{"formula": "Nb2CrMg2O8", "sg": "C2/c, no. 15", "xc": "r²SCAN", "formation energy per atom [eV/atom]": -2.8}
{"formula": "Rh3Nd3Si", "sg": "C2/m, no. 12", "xc": "r²SCAN", "formation energy per atom [eV/atom]": -0.8}
{"formula": "GaAl2Te3", "sg": "C2/m", "xc": "r2SCAN+rVV10", "formation energy per atom [eV/atom]": -0.4}
{"formula": "AlGaO3", "sg": "R-3, no. 148", "xc": "r²SCAN", "high-frequency dielectric constant ε∞ (r2SCAN)": 3.50}
{"formula": "Ta2C", "sg": "P-31m", "xc": "r²SCAN", "cell volume per atom [Å3/atom]": 14, "lab value": "Ta2C (P-3m1): volume = 13.77 Å³/atom (293 K, diffraction)"}
{"formula": "FeSiB", "sg": "Cmcm, no. 63", "xc": "r2SCAN, quasi-harmonic to first order", "direction-averaged linear expansion coefficient αL(300 K) computed with the r2SCAN functional [10⁻⁶/K]": 10.4, "mean αL (r²SCAN, 300–1000 K) [10⁻⁶/K]": 11.8, "thermodynamic Gruneisen parameter γth at T = 300 K from the r2SCAN meta-GGA": 1.45, "(∂P/∂T)_V at 300 K (r2SCAN) [MPa/K]": 4.75}
{"formula": "Sc2GeTe4", "sg": "C2/m", "xc": "phonons at Γ and the response to a field (r2SCAN+rVV10)", "static dielectric constant used in AMSET": 47.9, "effective polar phonon energy [meV]": 20}
{"formula": "zinc-blende ZnS", "sg": "F-43m", "xc": "HSE06", "formation energy per atom [eV/atom]": -1.0, "lab value": "formation enthalpy = -203 kJ/mol, or -1.05 eV/atom (β)"}
{"formula": "calcite LuBO3", "sg": "R-3c", "xc": "HSE06", "remark": "without LO-TO splitting", "maximum zone-center phonon frequency (no LO-TO splitting) [cm^-1]": 1269}
{"formula": "CrB-type NbB", "sg": "Cmcm, no. 63", "xc": "isotropic Eliashberg theory in r2SCAN", "Tc (iso. Eliashberg, r2SCAN) [K]": 0.0, "lab value": "superconducting temperature = 8.2 K"}
{"formula": "ZnMgS2", "sg": "P-4m2, no. 115", "xc": "derived from AMSET without the carriers' screening of phonons (r2SCAN's bands fitted to HSE06's, with spin-orbit coupling), and from the phonons' Boltzmann equation (r2SCAN+rVV10)", "peak n-type ZT at 900 K with the lattice thermal conductivity scaled from 300 K": 0.064}
{"formula": "In3Te2", "sg": "P-3m1", "xc": "Meep, on r2SCAN", "extinction ratio of the wire-grid polariser at a wavelength of 248 nm [dB]": 15.4, "transmission of the wire grid at 248 nm [%]": 42}
{"formula": "Pd2As", "sg": "P-62m, no. 189", "xc": "r2SCAN, intrinsic part, bands filled at 300 K", "unconventional spin Hall conductivity (r²SCAN, spin polarisation along the spin flow) [ħ/e S/cm]": 11, "spin Hall conductivity (r2SCAN) [ħ/e S/cm]": 414}
{"formula": "Cu2HgSiS4", "sg": "I-42m", "case": "temperature: 600, bands: hse06, carriers: holes, doping: 19", "xc": "strained cells' levels (r2SCAN, without spin-orbit coupling)", "deformation potential E_def of the valence band [eV]": 1.5}
{"formula": "Zr3Hg", "sg": "Pm-3n", "xc": "the bands' velocities (r2SCAN, with PBEsol's spin-orbit correction)", "plasma frequency ωp (r²SCAN, with any spin-orbit correction) [eV]": 3.42}
{"formula": "Cu2InAlS4", "sg": "I-4", "xc": "Boltzmann equation in r2SCAN", "κph anisotropy ratio (max/min, 300 K, r2SCAN-BTE)": 1.10, "lattice contribution to the thermal conductivity along the least conducting axis at 300 K, calculated by solving the BTE with the r²SCAN functional [W/mK]": 5.88, "mean relative phonon linewidth at 300 K (r2SCAN) [%]": 3.6, "average lattice thermal conductivity at 300 K from the Boltzmann transport equation with r2SCAN [W/mK]": 6.29}
{"formula": "SbTeS3", "sg": "P21/m, no. 11", "case": "(1 0 -2) facet", "xc": "r2SCAN+rVV10", "remark": "perhaps lowered by a distortion", "surface energy γ [J/m^2]": 0.2}
{"formula": "In2Mn2O7", "sg": "Fd-3m, no. 227", "xc": "r²SCAN", "cell volume per atom [Å3/atom]": 10}
{"formula": "chalcopyrite InAgTe2", "xc": "r2SCAN+rVV10", "net magnetic moment μ [μB/atom]": 0.0}
{"formula": "rock salt SnAs", "xc": "r2SCAN, intrinsic part, bands filled at 300 K", "unconventional spin Hall conductivity (r²SCAN, spin polarisation along the spin flow) [ħ/e S/cm]": 0, "spin Hall conductivity (r2SCAN) [ħ/e S/cm]": 107}
{"formula": "BaSnGe3O9", "sg": "P-6c2", "xc": "r²SCAN", "net magnetic moment μ [μB/atom]": 0.0}
{"formula": "inverse trirutile Cr2WO6", "sg": "P42/mnm", "xc": "r2SCAN+U+rVV10", "density [g/cc]": 6.86, "energy relative to competing phases [meV atom⁻¹]": -28, "lab value": "density = 6680 kg/m³"}
{"formula": "Ga4SiSb2Se", "sg": "I-42m", "xc": "phonons at Γ and the response to a field (r2SCAN+rVV10)", "static dielectric constant used in AMSET": 15.8, "effective polar phonon energy [meV]": 25}
{"formula": "Mg3Al14O24", "sg": "Cm", "xc": "a photodiode's simulation (drift-diffusion, with HSE06's gap and AMSET on r2SCAN's bands)", "remark": "for evenly absorbed light, since the calculation absorbs none", "photodetector bandwidth [GHz]": 0.61, "J_sat [A/cm²]": 148.9}